Computed values

Br6 In1 K2 Np1 (P2_1/c, monoclinic) by r2SCAN+U => magnetization 0.13 T
Ag1 As1 Eu1 (P6_3/mmc, hexagonal) by r²SCAN => magnetization 1.15 T, spin polarization at the Fermi level 100 %; vs experiment: saturation moment per atom 2.25 μB (single crystal, in a saturating field, along c, 2 K, dc magnetization at 9 T)
Eu1 La1 Pd2 (Amm2, orthorhombic) by r²SCAN => magnetization 0.83 T, spin polarization at the Fermi level 33 %
Ag2 O4 P1 (I4/mmm, tetragonal) by r²SCAN => magnetization 0.066 T, spin polarization at the Fermi level -15 %
Co2 Rh1 Y6 (C2/m, monoclinic) by r²SCAN => magnetization 0.015 T, spin polarization at the Fermi level -1 %
La3YBi2 (P-4m2) by r2SCAN+rVV10 => magnetization 0.017 T, spin polarization at the Fermi level -13 %
F1 O5 V3 (P2_1, monoclinic) by r2SCAN+U => magnetization 0.51 T, spin polarization at the Fermi level 100 %
Cr1 F11 Hf2 Na1 (P-1, triclinic) by r2SCAN+U => magnetization 0.22 T
U2MnCo3Si4 (P-4m2) by r²SCAN => magnetization 0.19 T, spin polarization at the Fermi level -7 %
Ba1 Cu1 Sr1 (Pm, monoclinic) by r2SCAN+rVV10 => magnetization 0.009 T, spin polarization at the Fermi level 5 %
Cl8 Fe2 Sr1 Tl1 (C2/m, monoclinic) by r2SCAN+U+rVV10 => magnetization 0.30 T, spin polarization at the Fermi level -100 %
Na2 O6 Os1 Tl3 (C2/m, monoclinic) by r²SCAN => magnetization 0.064 T, spin polarization at the Fermi level 99 %